Q: What does HSE06 with spin-orbit coupling give for GeSb4Se7 (P-3m1, no. 164)?
A: The calculated bandgap is 0.00 eV.

Task: estimate the G0W0@r2SCAN (with r2SCAN's spin-orbit coupling added) result for Ca2MoO5 (P1, no. 1).
Answer: calculated G0W0+SOC direct band gap 4.70 eV and calculated difference between the direct and fundamental band gaps (G0W0+SOC) 0.05 eV

Q: What does r2SCAN+U give for KMo2(P2O7)2 (P-1, no. 2)?
A: The theoretical density is 3.39 g/cc and the ΔE vs. competing phases is -3 meV per atom.

Q: What does r²SCAN give for the Zr3TiO8 (100) surface (I-42m, no. 121)?
A: The γ_surf is 1.51 J/m2.

Task: estimate the r2SCAN, harmonic result for Sc3Rh2Si3 (Cmcm, no. 63).
Answer: lowest zone-center optical phonon frequency from r2SCAN (imaginary modes shown as negative) 73 cm^-1, highest q = 0 phonon frequency from the analytic part of the r2SCAN dynamical matrix 410 cm^-1, lowest r2SCAN phonon frequency at zone-boundary points q = G/2 (negative if imaginary) 47 cm^-1, frequency of the leading phonon instability in r²SCAN (negative, 0 if no mode is unstable) 0 cm^-1, phonon cutoff frequency from r2SCAN 410 cm^-1 and average phonon frequency ⟨ω⟩ calculated with r2SCAN 229 cm^-1

Q: What does r²SCAN give for Ru3IrO8 (Immm, no. 71)?
A: The net magnetic moment μ is 0.04 μB/atom.

Q: What does r2SCAN+rVV10 give for SrCaSi (Pnma, no. 62)?
A: The K0 is 38 GPa.

Task: estimate the r²SCAN result for Ti3Ta2C5 (C2/m).
Answer: calculated bandgap 0.00 eV

Task: estimate the r²SCAN result for Rh5Ga2As (Pbam, no. 55).
Answer: K0 204 GPa

Experimentally, Ba2YTaO6 (Fm-3m) has a band gap of 4.6 eV (powder, diffuse reflectance).
Task: estimate the r2SCANh result for Ba2YTaO6 (barium yttrium tantalate) (I4/m, no. 87).
Answer: calculated bandgap 4.94 eV

Q: What does r²SCAN give for GaAl2N3 (Cm, no. 8)?
A: The K0 is 206 GPa.

Q: What does PBEsol, harmonic give for La2Co17 (R-3m, no. 166)?
A: The lowest zone-centre optic phonon wavenumber calculated with PBEsol (negative when imaginary) is 84 cm^-1, the ω_max(Γ) (PBEsol, no NAC) is 321 cm^-1, the PBEsol frequency of the softest cell-doubling mode (negative values denote imaginary modes) is 67 cm^-1, the most negative phonon frequency (PBEsol, 0 if no imaginary modes) is 0 cm^-1, the PBEsol highest phonon frequency ω_max is 330 cm^-1 and the PBEsol mean phonon frequency ⟨ω⟩ is 184 cm^-1.